cubic CuRh2O4 by DFT-PBEsol -> magnetic moment 0.11 μB/atom
YAlO3 (R32), neutral Y interstitial, 40-atom cell by DFT (r2SCAN) (remark: doubtful) -> largest spin moment on one atom 0.132 μB
ZnSiAs2 (R3m), Ga substituting for Zn, 1 in 7 by DFT (r2SCAN) (remark: doubtful: it includes the strain energy of another functional's geometry) -> substitution energy -0.03 eV
AlBN2 (Pmc21), (010) surface, 10.0 Å film by DFT (LDA) (remark: doubtful: it includes the strain energy of another functional's geometry) -> surface energy 3.09 J/m2
ilmenite-type LiNbO3 (R-3) by vdW-DF2 (remark: doubtful: it includes the strain energy of another functional's geometry) -> formation energy -2.86 eV/atom [measured: LiNbO3 (rhombohedral, R3c): formation enthalpy -1342 kJ/mol, or -2.782 eV/atom (powder, 298 K, oxide melt solution calorimetry with thermochemical cycle)]
orthorhombic NaTaO3 (Pnma), (001) facet, 10.9-Å-thick slab by DFT (r2SCAN) -> ionization potential 6.63 eV
α-quartz SiO2, (0001) facet, 5.5-Å-thick slab by DFT (LDA) -> electron affinity 5.18 eV [measured: SiO2 (amorphous): electron affinity 0.9 eV (298 K)]
Hf2TiS6 (hafnium titanium sulfide), two-dimensional crystal by DFT-PBEsol -> electron affinity 5.50 eV
Mg2GeSiN4 (Pc), neutral silicon vacancy defect (VSi), supercell of 32 atoms by PBEsol+D3(BJ) (remark: doubtful: the moment doesn't fit the electron count, so bands are partly filled on this k-mesh) -> net spin moment of the cell 2.955 μB, largest spin moment on one atom 0.511 μB
ZnSiAsSb (R3m), neutral arsenic vacancy defect (VAs), 28-site supercell, all Δμ = 0 relative to the elemental phases by SevenNet-l3i5 (machine-learned potential) -> formation energy 1.87 eV
Sr-Cd compound SrCd, film, in (110) orientation,, ~11 Å thick, outermost Sr replaced by La by optB88-vdW -> density of states within about 0.2 eV of the Fermi level 0.868 states/eV per atom
HgSnNP (P3m1), (11-20) facet, 3.9-Å-thick slab by DFT-PBE -> electron affinity 3.88 eV
Al2TaNbO8 (P2) by PBE0@PBE -> theoretical band gap 5.92 eV
monoclinic InGaO3 (C2/m), (100) surface, 19.1 Å film by DFT-PBEsol -> surface energy 0.51 J/m2
WMoSTe3 (P3m1), neutral Te vacancy (site 1 of 3), 24-atom cell, from the pure elements by rev-vdW-DF2 -> formation energy 2.38 eV
WAl5 (P6322), (10-10) surface, 12.8 Å film by revPBE -> density of states within about 0.2 eV of the Fermi level 0.341 states/eV per atom
tetragonal HfO2, (100) facet, 8.9-Å-thick slab by AM05 -> theoretical band gap 3.38 eV [measured: bulk HfO2 (amorphous): band gap 5.7 eV (electron energy loss spectroscopy)]
Co-Fe compound CoFe (Cmmm) by DFT-PBE -> density of states within about 0.2 eV of the Fermi level 0.827 states/eV per atom, mean Fermi velocity 3.829 10⁵ m/s, spin polarisation near the Fermi level -63.88 %, largest spin moment on one atom 2.662 μB [measured: CoFe (Pm-3m): ordered moment 2.9 μB (for Fe)]
rock-salt ZrN, (110) facet, 9.7-Å-thick slab by DFT-PBE -> density of states within about 0.2 eV of the Fermi level 0.340 states/eV per atom
ordered In0.5Ga0.5 (Pm-3m), (110) facet, 15.0-Å-thick slab by DFT-PBE (remark: doubtful) -> density of states within about 0.2 eV of the Fermi level 0.393 states/eV per atom
Co-Pt-Al compound Co2PtAl (I4/mmm), (100) facet, 3.6-Å-thick slab by DFT-PBEsol -> density of states within about 0.2 eV of the Fermi level 1.163 states/eV per atom, spin polarisation near the Fermi level -37.96 %, largest spin moment on one atom 1.520 μB
MgZnSiGeO6 (R3) by DFT-PBE -> bulk modulus 172 GPa
MnZnTe2 (manganese zinc telluride) (P-3m1), (10-10) facet, 10.7-Å-thick slab by DFT-PBE -> surface energy 0.27 J/m2
AlInGa6N8 (aluminum indium gallium nitride) (Cm) by DFT (LDA) (remark: doubtful: it includes the strain energy of another functional's geometry) -> energy of mixing from InGa3N4 and AlGa3N4 in the Cm structure 2.930 meV/atom
α-Si3N4, neutral silicon self-interstitial (Si_i), supercell of 28 atoms by DFT-PBE -> theoretical widest gap near the Fermi level 1.883 eV, theoretical gap between filled and empty levels 0.827 eV [measured: undoped Si3N4 (P31c): optical gap 5.6 eV (powder, diffuse reflectance edge)]
Sb4SSe2Te3 (Cm), two-dimensional crystal, 1 monolayer by r2SCAN+rVV10 (remark: doubtful: it includes the strain energy of another functional's geometry) -> formation energy -0.13 eV/atom
MoFe2B4 (molybdenum iron boride) (Immm), (001) facet, 18.8-Å-thick slab by DFT-PBEsol -> density of states within about 0.2 eV of the Fermi level 0.512 states/eV per atom, spin polarisation near the Fermi level -54.10 %, largest spin moment on one atom 1.649 μB
WTiSe4 (tungsten titanium selenide) (P-6m2) by GFN1-xTB (tight binding) (remark: doubtful: it relaxed to a cell whose proportions differ from the given one's by over 8%) -> density of states within about 0.4 eV of the Fermi level 0.512 states/eV per atom
alpha-Hg2MoO4 (C2/c), sheet, 1 layer by DFT (LDA) -> electron affinity 4.39 eV
Ta2CoNiSi2 (tantalum cobalt nickel silicide) (R3m), neutral cobalt antisite on the nickel site (CoNi), supercell of 24 atoms by DFT-PBE (remark: doubtful) -> density of states within about 0.4 eV of the Fermi level 0.410 states/eV per atom
ordered Sn0.3125Ge0.6875 (Pmm2), neutral tin vacancy defect (VSn) (site 2 of 3), supercell of 32 atoms by DFT-PBEsol -> mean outward shift of the defect site's first shell of neighbours -0.716 Å, largest shift of a host atom 2.240 Å
HfZrTiN3 (P3m1), neutral Ti-on-Zr antisite, under +1.5% of biaxial strain in the (0001) plane, 24-atom cell by DFT-PBEsol -> density of states within about 0.4 eV of the Fermi level 0.361 states/eV per atom